{"compound": "EuZn2P2", "space_group": "P-3m1", "method": "B3LYP", "Debye characteristic temperature [K]": 338}
{"compound": "EuMg2Sb2", "space_group": "P-3m1", "method": "r2SCAN+rVV10", "a-axis lattice constant [Å]": 4.684, "c-axis lattice parameter [Å]": 7.655, "expt.": "a = 4.653, c = 7.667 Å (trigonal CaAl2Si2-type, single crystal, 6.6 K, single-crystal neutron diffraction)"}
{"compound": "1T-ZrSe2", "space_group": "P-3m1", "method": "OFR2", "a-axis lattice constant [Å]": 3.764, "c-axis lattice parameter [Å]": 6.234, "expt.": "a = 3.773 Å (CdI2 type)"}
{"compound": "tetragonal KCuF3", "space_group": "I4/mcm", "method": "r2SCAN0", "Cu spin moment [μB]": 0.84, "expt.": "ordered moment 0.54 μB (tetragonal polytype, I4/mcm, for Cu)"}
{"compound": "spinel Sn3N4", "space_group": "Fd-3m", "system": "on the r2SCAN structure", "method": "G0W0@r2SCAN", "computed minimum vertical gap between the valence and conduction bands [eV]": 1.63, "expt.": "band gap 1.6 eV (γ, spinel, direct, approximate)"}
{"compound": "ThSi2", "space_group": "P6/mmm", "method": "DFT-PBEsol", "ΔE_f [eV/atom]": -0.68, "expt.": "formation enthalpy -174.1 kJ/mol (hexagonal, 298 K)"}
{"compound": "rock-salt LiI", "system": "on the r2SCAN+rVV10 structure", "method": "hybrid DFT (HSE06)", "remark": "on the structure from r²SCAN+rVV10", "electronic contribution to the dielectric constant": 3.92, "expt.": "electronic permittivity 3.8"}
{"compound": "chalcopyrite CuAlTe2", "method": "optB86b-vdW", "computed bandgap energy [eV]": 1.09, "expt.": "band gap 2.06 eV (chalcopyrite, 300 K)"}